wurtzite SiGe | LDA (remark: without LO-TO splitting) | ω_max(Γ) 409 cm⁻¹; vs measured: Si0.5Ge0.5 (diamond-type random alloy, Fd-3m): highest zone-centre phonon = 490 cm⁻¹ (film, 300 K, Raman scattering)
orthorhombic ZrTi₇N₄ (No. 38) | GFN1-xTB (tight binding) | lowest zone-center optical phonon frequency (negative if imaginary) -125.4 cm⁻¹
tetragonal TaNbC₂ (No. 123) | PBE | product of resistivity and electron mean free path in the ab plane 7.317 10⁻¹⁶ Ω m² | ρ0λ along c 7.189 10⁻¹⁶ Ω m²
orthorhombic HfTiS₄ (No. 59) | PBEsol | density 4.474 g/cc | avg. NN distance rNN 2.390 angstrom | cell length a 3.488 angstrom | cell parameter along the b axis 4.899 angstrom | lattice parameter c 15.41 angstrom | mean distance between the titanium site and the 4 closest atoms 2.387 angstrom